Crystal, Symmetry, Case, observed, Theory, Remark, Result
Al4Ir5Nb, "P4/mmm, #123", -, -, BEEF-vdW, -, mean atomic volume 14.2 A^3/atom
ordered Mg0.5Cd0.5S, "P-4m2, #115", under biaxial strain of -2.4% in the (001) plane, -, BLYP, -, mean atomic volume 25.1 A^3/atom
ordered Cd0.5Hg0.5S, "C2, #5", under biaxial strain of +1.2% in the (010) plane, -, HSE12, -, calculated lowest direct band-gap energy E_dir 2.002 eV
Ge2Si2Ta3Te4Zr, "Fmm2, #42", -, -, r2SCAN+D3(BJ), -, ρ 8.599 g/cm^3; avg. NN distance rNN 2.702 Å; cell length a 7.179 Å; unit-cell parameter b 7.182 Å; lattice parameter c 20.16 Å; average distance from Si to its 8 nearest neighbors 2.615 Å
ordered Sc0.25Al0.75N, "R3m, #160", under biaxial strain of -0.75% in the (0001) plane, "Sc0.25Al0.75N (alloy, wurtzite, P63mc): static permittivity = 22 (film, along c, 300 K, capacitance-voltage)", r2SCAN, -, static εr 9.4
AsBaFMg, "P4/nmm, #129", -, -, DD-RSH-CAM, -, calculated lowest direct band-gap energy E_dir 2.604 eV
NiRu, "P4/mmm, #123", fixed NiPt cell, -, LDA (VWN), -, calculated VBM–CBM gap 0.00 eV
NbSbTi, "I4/mmm, #139", -, -, r2SCAN, -, calculated VBM–CBM gap 0.00 eV
ordered CdBr0.25Cl1.75, "Pm, #6", -, -, r2SCAN+D4, -, mean atomic volume 25.7 A^3/atom
Se2Te, "C2, #5", -, -, PBEsol on HSE06 bands+SOC, -, "orientation-averaged electron mobility at 300 K 600.0 cm²/(V s); electron mobility at 300 K averaged over directions in the strained plane 738.9 cm²/(V s); out-of-plane component of the electron mobility μn under in-plane strain (300 K) 322.3 cm²/(V s); orientation-averaged mobility of holes at 300 K 123.0 cm²/(V s); μh (strain-plane average, 300 K) 153.7 cm²/(V s); hole mobility μh normal to the plane of strain at 300 K 61.74 cm²/(V s)"
Al2GaNP2, "Imm2, #44", external pressure of 6 GPa, -, vdW-DF2, -, mean atomic volume 17.0 A^3/atom
Ca6O8Ti, "Fm-3m, #225", -, -, r2SCAN, without LO-TO splitting, highest phonon wavenumber at q = 0 (without LO–TO splitting) 587 cm^-1
Ag4AuIn, "P3m1, #156", -, -, AM05, -, mean atomic volume 17.7 A^3/atom
MgCdInBi, Pmmm, -, -, LDA, doubtful, enthalpy of mixing ΔH_mix from the P4/mmm end members Mg2InBi and Cd2InBi -20.17 meV/atom
LiPbRhTi, "F-43m, #216", external pressure of 2.5 GPa, -, PBEsol, -, mean atomic volume 15.5 A^3/atom
ScTa5, "Cmmm, #65", -, -, HSE03+SOC, -, calculated VBM–CBM gap 0.00 eV
HfOSc2, "P63/mmc, #194", -, -, PBEsol, -, electron-phonon resistivity at 300 K 57.1 μΩ cm
AgIr2Ru, "P3m1, #156", -, -, PBEsol, -, Debye temperature from elastic wave velocities 330.2 K
AgBaCuSi, "R3m, #160", -, -, MS-B86bl, -, formation enthalpy -0.18 eV per atom
B1 AgCl, -, under uniaxial strain of -1.6% in the [111] direction, "unstrained AgCl (cerargyrite, Fm-3m): static permittivity = 12.3", PBEsol, -, static εr 12.4
PtS, P42/mmc, +1.5% shear strain between [001] and [100], "PtS (tetragonal, B17, P42/mmc): band gap = 0.64 eV (polycrystal, thermal gap, p-type)", r2SCAN, -, calculated VBM–CBM gap 0.70 eV
SrMgSi4, P6/mmm, -, -, r2SCAN, -, ρλ product along [001] 21.37 10⁻¹⁶ Ω m²
Cu2In2MgS5, "Cm, #8", under biaxial strain of +1.5% in the (010) plane, -, r2SCAN, -, lowest ω_opt(Γ) (< 0 if imaginary) 48.82 cm^-1
PbSeSnTe, "R3m, #160", -, "PbSeSnTe (alloy, Fm-3m): Debye temperature = 180 K (from elastic constants, from measured sound speeds)", PET-OMAD-S (machine-learned potential), -, C44 37.50 GPa; ν (Hill average) 0.334; longitudinal wave speed cL in a polycrystal 3.016 km s⁻¹; transverse sound velocity vt of the polycrystalline aggregate 1.506 km s⁻¹; Debye temperature from elastic wave velocities 162.4 K